DFT results

CoNi3GeSi3 (space group Pm), at 6 GPa / LDA / near-Fermi-level density of states (DOS, window half-width ≈ 0.2 eV): 0.269 states/eV per atom
ZrPdSi2 (space group Pmc2_1) / r2SCAN / near-Fermi-level density of states (DOS, window half-width ≈ 0.2 eV): 0.475 states/eV per atom
BaTiSb2 (space group I4/mmm) / PBEsol / near-Fermi-level density of states (DOS, window half-width ≈ 0.2 eV): 0.897 states/eV per atom
KTiPCl (space group R3m), constrained to the KTiPBr lattice / PBE / near-Fermi-level density of states (DOS, window half-width ≈ 0.2 eV): 0.515 states/eV per atom / mean carrier speed at the Fermi energy: 0.884 10⁵ m/s / electron spin polarization in an energy window around E_F: 97.99 % / highest spin moment of any atom: 0.777 μB
InAlGe (space group P6_3/mmc) / r2SCAN (remark: doubtful) / near-Fermi-level density of states (DOS, window half-width ≈ 0.2 eV): 0.399 states/eV per atom
HFeSe2 (space group Cmcm) / LDA / near-Fermi-level density of states (DOS, window half-width ≈ 0.2 eV): 0.777 states/eV per atom / electron spin polarization in an energy window around E_F: -56.70 % / highest spin moment of any atom: 1.028 μB
Mo2Al3 (space group I4/mmm) / r2SCAN / near-Fermi-level density of states (DOS, window half-width ≈ 0.2 eV): 0.455 states/eV per atom
Si3GeSn2 (space group Imm2), +3% strain along the [010] axis, no transverse cell relaxation / PBE / near-Fermi-level density of states (DOS, window half-width ≈ 0.2 eV): 0.128 states/eV per atom / energy relative to the unstrained structure: 7.286 meV per atom / uniaxial stress (tension positive): 2.891 GPa
CoAuC4 (space group R-3m) / LDA / near-Fermi-level density of states (DOS, window half-width ≈ 0.2 eV): 0.399 states/eV per atom
GePbCSn (space group R3m) / PBEsol / near-Fermi-level density of states (DOS, window half-width ≈ 0.2 eV): 0.200 states/eV per atom / mean carrier speed at the Fermi energy: 4.953 10⁵ m/s
FeCoPtNi (space group Pmmm), -2% isotropic strain within the (001) plane / PBE / near-Fermi-level density of states (DOS, window half-width ≈ 0.2 eV): 0.681 states/eV per atom / mean carrier speed at the Fermi energy: 3.825 10⁵ m/s / electron spin polarization in an energy window around E_F: -39.77 % / highest spin moment of any atom: 2.871 μB / energy relative to the unstrained structure: 10.76 meV per atom / mean biaxial stress (tension positive): -6.903 GPa
TiGeS2Se2, sheet, on the lattice of SnGeS2Se2 / MS2 (remark: doubtful) / near-Fermi-level density of states (DOS, window half-width ≈ 0.2 eV): 0.231 states/eV per atom
Pd2InAl3 (space group Fmm2) / vdW-DF-cx / near-Fermi-level density of states (DOS, window half-width ≈ 0.2 eV): 0.405 states/eV per atom
YGa3 (space group Pm-3m) / r2SCAN / near-Fermi-level density of states (DOS, window half-width ≈ 0.2 eV): 0.389 states/eV per atom
CsCl-type RuAl / r2SCAN / near-Fermi-level density of states (DOS, window half-width ≈ 0.2 eV): 0.757 states/eV per atom / mean carrier speed at the Fermi energy: 5.814 10⁵ m/s / arithmetic mean of the Voigt and Reuss shear moduli: 117.5 GPa / Hill Young's modulus E_H: 300.0 GPa / single-crystal elastic constant C11: 348.7 GPa / single-crystal elastic constant C12: 161.2 GPa; vs experimental value: shear modulus 106 GPa (polycrystal, experimental column of Table 8), Young's modulus 267 GPa (B2)
TiPtSi2 (space group Pmn2_1) / LAK / near-Fermi-level density of states (DOS, window half-width ≈ 0.2 eV): 0.312 states/eV per atom